Computed values

Mg₂NH [No. 166]
functional: HSE06
calculated smallest direct gap: 2.984 eV

CoI₃ [No. 148], at a pressure of 3 GPa
functional: DD-r2SCANH
calculated band gap: 1.3 eV

Mg3HgS4 [P-43m]
functional: MACE-MPA-0 (machine-learned potential)
bulk modulus: 54 GPa

GaNbO₄ (gallium niobate) [No. 12], biaxially strained by -1.5% in the (001) plane
functional: PBEsol
lowest optical phonon at the zone centre (negative if imaginary): 112.8 cm⁻¹
mean electronic relative permittivity: 4.544
long-wavelength refractive index (mean over directions): 2.132

Zn₃Cd₃S₂Te₄ [No. 156]
functional: PBEsol
formation energy: -0.4 eV/atom

AlTiC₂ [No. 123]
functional: HSE06
density of states within about 0.2 eV of the Fermi level: 0.447 states/eV per atom
mean Fermi velocity: 4.772 10⁵ m/s
shear modulus (Hill average): 117.0 GPa
Young's modulus (Hill average): 301.2 GPa
elastic constant C11: 376.2 GPa
elastic constant C12: 190.8 GPa

Cu₃Ni₂ [No. 12]
functional: EAM (force field)
bulk modulus: 130 GPa

Au₄Ca₂Ba₂AsP₃ [No. 8]
functional: PBEsol
volume: 23 Å³/atom

RbSe₃Br [No. 160]
functional: r2SCAN
formation energy: -0.5 eV/atom

Zn₂SeTe [No. 122]
functional: r2SCAN
mean electronic relative permittivity: 7.205
long-wavelength refractive index (mean over directions): 2.684

wolframite-type magnesium molybdate [No. 13], biaxially strained by -1.2% in the (001) plane
functional: PBEsol
calculated band gap: 2.5 eV
experimental value: unstrained MgMoO4 (C2/m): band gap = 4.97 eV (single crystal, optical absorption edge)

CuTi₂Ge [No. 123], biaxially strained by -1% in the (001) plane
functional: r2SCAN
remark: without LO-TO splitting
highest zone-center phonon frequency: 332 cm-1

Pt2Au3 [R-3m], +1% biaxial strain in the (0001) plane
functional: r2SCAN+rVV10
density of states within about 0.2 eV of the Fermi level: 0.446 states/eV per atom

HgPb₅Se₆ [No. 12]
functional: r2SCAN
mean electron effective mass: 0.18 m_e

PdTiP [No. 189]
functional: r2SCAN
remark: doubtful
phonon-limited resistivity at 300 K: 154 μΩ cm

SnHfO3 [R3m]
functional: PET-MAD-S 1.6+D3(BJ) (machine-learned potential)
bulk modulus: 132 GPa